Computed values

ordered In₀.₂Al₀.₈As₀.₆Sb₀.₄ (R3m, rhombohedral) (on the lattice of GaAl4As3Sb2) was studied in DFT-PBEsol, where its calculated smallest direct gap equals 0.555 eV.

Within DFT-PBEsol, NiCoRu₂Si₈ (Cm, monoclinic) (-1% uniaxial strain along [001]) is found to have a calculated band-gap energy of 0.00 eV.

Within PBE+D3(BJ), VMoSe₄ (P6̄m2, hexagonal) is found to have a D_calc of 6.573 g/cc, an avg. NN distance rNN of 2.504 Å, an a of 3.285 Å, a unit-cell parameter c of 12.51 Å and a ⟨d⟩ from the Se site to its 3 NNs of 2.504 Å.

Pt (Fm3̄m, cubic) was studied in GFN1-xTB (tight binding), where its cell volume per atom equals 17.3 A^3/atom. Experiment gives it a volume of 15.09 Å³/atom (diffraction).

ThNi2Ge2 (P4/nmm) was studied in SevenNet-0 (machine-learned potential), where its formation enthalpy equals -0.74 eV per atom.

Within DFT (LDA), CaCo2O4 (Pnma) (+1% uniaxial strain along [100]) is found to have a calculated smallest direct gap of 0.319 eV.

Within DFT-PBEsol, LaSm (P4/mmm, tetragonal) is found to have a cell volume per atom of 33.2 A^3/atom.

Hf₂CB (R3̄m, rhombohedral) was studied in PET-OMAD-S (machine-learned potential), where its frequency of the lowest Γ-point optical mode (negative values denote imaginary frequencies) equals 135.6 cm-1.

Within DFT-PBEsol, Al2PSb (R3m) (-2% biaxial strain in the (0001) plane) is found to have a frequency of the lowest Γ-point optical mode (negative values denote imaginary frequencies) of 66.91 cm-1.

Mn4Te3Se (Pm-3m) was studied in SevenNet-l3i5 (machine-learned potential) (remark: not the ground state), where its cell volume per atom equals 23.0 A^3/atom.

NbTa₆C₇ (R3̄m, rhombohedral) (+2% biaxial strain in the (0001) plane) was studied in SCAN, where its average DOS within approximately ±0.4 eV of the Fermi level equals 0.310 states/eV per atom, its E_strained − E_unstrained equals 17.31 meV per atom and its average in-plane stress (σxx + σyy)/2 (tensile > 0) equals 12.34 GPa.

Ag2SrSnS4 (C2/m) was studied in DFT-r2SCAN, where its formation enthalpy equals -0.77 eV per atom.